WTeO5 (P21) was studied in r²SCAN, where its volume equals 15.4 Å³ per atom. TlZnCrO4(OH) (Pnma, no. 62) was studied in r2SCAN+rVV10, where its volume equals 12.4 Å³ per atom. Experimentally, YTe (Fm-3m) has a volume of 28.30 Å³/atom (diffraction). rock-salt YTe (Fm-3m) was studied in r²SCAN, where its volume equals 29.3 Å³ per atom. Within r²SCAN, TaNS (Pmmn, no. 59) is found to have a static dielectric constant of 44.5. Within r2SCAN+rVV10, LiBiCl4 (P-1, no. 2) is found to have a density of 4.13 g/cm³, an energy above competing phases of 28 meV/atom and a cohesive energy of 3.06 eV/atom. RbOH (Cmc21) was studied in GW (G0W0@r2SCAN), where its calculated band gap equals 6.80 eV. Li2AgBiBr6 (C2, no. 5) was studied in r2SCAN+rVV10, where its static dielectric constant equals 11.7. Within PBEsol, fully quasi-harmonic, antiperovskite Ni3CdN is found to have a mean linear thermal expansion at 300 K in the full quasi-harmonic approximation by PBEsol of 11.0 10⁻⁶/K.